Simulation summary

r²SCAN predicts that CuIr$_6$Fe (P4/mmm) (uniaxially strained by -2.4% along [110]) has a lattice constant a of 3.766 angstrom, a c-axis length of 7.695 angstrom, a crystal density of 19.37 g/cm³, an average nearest-neighbor distance of 2.630 angstrom, a shortest Ir nearest-neighbour distance of 2.630 angstrom and a maximum distance from Ir to its first-shell neighbors of 2.703 angstrom.

r2SCAN+D3(BJ) gives GaInS$_3$ (Cmc2$_1$) a lattice constant a of 3.763 angstrom, a cell length b of 19.20 angstrom, a c-axis length of 6.153 angstrom, a crystal density of 4.194 g/cm³, an average nearest-neighbor distance of 2.327 angstrom and a shortest In nearest-neighbour distance of 2.543 angstrom. Experimentally, GaInS3 (Cmc21) has a = 3.811, b = 19.06, c = 6.194 Å (on the paper's own axes).

r²SCAN gives Al$_5$AgTi$_4$ (P4/mmm) a lattice constant a of 2.838 angstrom, a c-axis length of 19.98 angstrom, a crystal density of 4.481 g/cm³ and an average nearest-neighbor distance of 2.819 angstrom.

r2SCAN+D3(BJ) predicts that C$_3$H$_5$AuClN (P2$_1$/m) has a lattice constant a of 4.328 angstrom, a cell length b of 6.184 angstrom, a c-axis length of 9.935 angstrom, a crystal density of 3.609 g/cm³, an average nearest-neighbor distance of 1.285 angstrom and a cell angle beta (conventional cell) of 95.73 deg. As measured, C3H5AuClN (P21/m) has a = 4.463, b = 6.301, c = 10.063 Å (single crystal, 203 K, single-crystal X-ray diffraction, on the paper's own axes).